Simulation summary

formula, symmetry, system, method, remark, result, measured
CaSn, "Cmcm, #63", -, GGA-PBEsol, doubtful, Fermi velocity averaged over the Fermi surface 3.812 10⁵ m/s, -
TiSiO4, "I-4m2, #119", uniaxial strain ∥ [110]: +2.4%, rigid-ion Morse (force field), -, mean atomic volume 10.2 Å³/atom, -
clausthalite (PbSe), -, ε_biax = -1.5% in the (111) plane, SCAN, -, computed minimum vertical band gap 0.495 eV, "unstrained PbSe (rocksalt, Fm-3m): smallest direct gap 0.29 eV (300 K)"
AgAlTe2, "I-42d, #122", -, HSE06@PBE, -, computed minimum vertical band gap 2.012 eV, "band gap 2.27 eV (chalcopyrite, direct)"
InAl2P2As, I-4m2, -, GW (G0W0@PBE), -, computed minimum vertical band gap 2.468 eV, -
α-Ti, P63/mmc, at 6 GPa, GGA-PBEsol, -, density of states within about 0.2 eV of the Fermi energy 1.016 states/eV per atom; Fermi velocity averaged over the Fermi surface 2.657 10⁵ m/s; free-carrier plasma energy averaged over all directions 4.101 eV; Drude plasma frequency for light polarized in the basal plane 4.051 eV; c-axis Drude plasma frequency 4.198 eV; (ρλ)_avg over directions 10.99 10⁻¹⁶ Ω m², Ti (P63/mmc) at ambient pressure: plasma energy 2.52 eV (Drude fit by eye to infrared optical constants)
Pt, Fm-3m, -, r²SCAN, -, K_0 273 GPa, "bulk modulus 282.7 GPa (fcc, 298 K, derived from single-crystal elastic constants)"
NaCl-type CdSe, -, -, GGA-PBEsol, -, Fermi velocity averaged over the Fermi surface 4.494 10⁵ m/s; ΔE relative to the WZ phase 92.49 meV per atom, -
LaTe, "Fm-3m, #225", constrained to the InTe lattice, GGA-PBEsol, -, density of states within about 0.2 eV of the Fermi energy 0.600 states/eV per atom; Fermi velocity averaged over the Fermi surface 7.200 10⁵ m/s; free-carrier plasma energy averaged over all directions 5.458 eV; (ρλ)_avg over directions 12.67 10⁻¹⁶ Ω m², -
LaPd2Ge2, "I4/mmm, #139", -, r²SCAN, -, density of states within about 0.2 eV of the Fermi energy 0.505 states/eV per atom, -
ordered Ga0.25Al0.75Sb, "I-42m, #121", -, WC, -, direction-averaged hole mass m_h (harmonic mean) 0.138 m₀, -
Ruddlesden-Popper Ba2ZrO4, -, -, AM05, -, computed E_gap 2.99 eV, -
LiAsF6, "R-3, #148", -, HSE06@PBE, -, computed E_gap 7.81 eV, -
hexagonal La2O2S, -, -, GGA-PBEsol, -, mean atomic volume 19.3 Å³/atom, volume 19.70 Å³/atom (diffraction)
RhAl, "R-3m, #166", -, GGA-PBEsol, -, lattice parameter along the a axis 4.202 angstrom; lattice constant c 5.152 angstrom; density 8.214 g cm⁻³; avg. NN distance r_NN 2.573 angstrom; mean Rh–neighbor distance (8 nearest neighbors) 2.574 angstrom, RhAl (Pm-3m): density 8.1 g/cm³ (X-ray)
Ba2GeO4, "I4/mmm, #139", -, rigid-ion Morse (force field), -, mean atomic volume 14.6 Å³/atom, -